LDA gives L12 ScAl₃ (Pm3̄m, no. 221) (+1.5% biaxial strain in the (001) plane) a lowest optical phonon at the zone centre (negative if imaginary) of 230.8 cm⁻¹. PBEsol predicts that CsAlO₂ (Fd3̄m, no. 227) has a density of 4.760 g/cm³, a mean distance to the nearest neighbour of 2.160 Å, a lattice constant a of 8.121 Å and a mean distance from the Cs site to its 20 nearest neighbours of 3.426 Å. In the lab, it shows a = 8.098 Å (diffraction). vdW-DF gives SnSrHf₂O₆ (Amm2, no. 38) a formation energy of -3.3 eV per atom. LDA gives Cd₂FeClBr₅ (P3m1, no. 156) (-0.75% biaxial strain in the (0001) plane) a net magnetic moment of 0.4 μB per atom. PBE predicts that Mn4FeC2 (P1) has a lattice constant a of 4.476 Å, a lattice constant b of 4.963 Å and a lattice constant c of 6.224 Å. PBEsol predicts that Pb3ZrTi2O9 (Pm) (+1.2% biaxial strain in the (001) plane) (remark: doubtful) has a mean electron effective mass of 0.98 electron masses. HSE06@PBE predicts that tetragonal Ru₂Si₃ (-0.75% biaxial strain in the (001) plane) has a calculated smallest direct gap of 0.850 eV. As measured, unstrained Ru2Si3 (tetragonal, P-4c2) has a band gap of 0.44 eV (high-temperature phase, above 1200 K, high-temperature resistivity). PET-OMat-S (machine-learned potential) gives rock-salt LaN (+4.5% shear strain between [110] and [001]) an energy relative to the unstrained cell of 7.949 meV/atom and a shear stress of 3.024 GPa. LDA predicts that α-GaPO₄ (P3₁21, no. 152) (remark: doubtful) has a hole mass (harmonic mean over directions) of 6.475 m_e. r2SCAN predicts that BaPbPI (Pmm2) (remark: doubtful: the gap is so narrow that the bands may be inverted) has a mean electron effective mass of 0.55 electron masses. SCAN gives Au (Fm-3m) a volume of 17 Å³ per atom. Experiment gives Au (Fm-3m) a volume of 16.96 Å³/atom (diffraction). revTPSS predicts that ordered Cd₀.₅Hg₀.₅Se₀.₅Te₀.₅ (Pmm2, no. 25) (+5.4% shear strain between [001] and [010]) (remark: doubtful: the gap is so narrow that the bands may be crossed or inverted) has a calculated band gap of 0.1 eV. PBEsol predicts that cubic CaRuO3 (Pm-3m) (on the lattice of SrRuO3) has a density of states within about 0.2 eV of the Fermi level of 0.475 states/eV per atom, a spin polarisation near the Fermi level of 2.37 % and a largest spin moment on one atom of 0.985 μB. PET-OMAD-S (machine-learned potential) predicts that GaAlNAs (R3m, no. 160) (+1.5% biaxial strain in the (0001) plane) has a volume of 17 Å³ per atom. vdW-DF-cx gives NaBiS2 (I41/amd) an energy relative to the R-3m structure of 35.16 meV/atom. HSE06 predicts that BaPbRu₂O₆ (I4̄2m, no. 121) has a calculated band gap of 0.0 eV. r2SCAN predicts that Sn7C (P-43m) (-4.5% biaxial strain in the (001) plane) has a density of states within about 0.2 eV of the Fermi level of 0.280 states/eV per atom, an energy relative to the unstrained cell of 25.90 meV/atom and a mean in-plane stress, positive in tension of -3.251 GPa. PET-OMAD-S (machine-learned potential) gives TaSi₃C₂Ge₂ (P3m1, no. 156) (at 12 GPa) a volume of 13 Å³ per atom. LDA gives Li₂PbHfSe₄ (Pmm2, no. 25) (at 1 GPa) (remark: doubtful: the gap is so narrow that the bands may be inverted) a mean electron effective mass of 0.41 electron masses. PBE+U predicts that EuOs4P12 (Im-3) has a formation energy of -0.6 eV per atom. r2SCAN predicts that PbZrO₃ (P4mm, no. 99) has a calculated band gap of 2.6 eV. PBE+U predicts that FeCrVO₆ (P4₂nm, no. 102) has a net magnetic moment of 0.3 μB per atom. PBE gives cubic PbTiO₃ (started as Pm-3m) a volume of 13 Å³ per atom. In experiments on PbTiO3 (P4mm), the volume is 12.63 Å³/atom (diffraction). WC gives GaAl₆P₇ (Cm, no. 8) (remark: doubtful: it includes the strain energy of another functional's geometry) a formation energy of -0.6 eV per atom.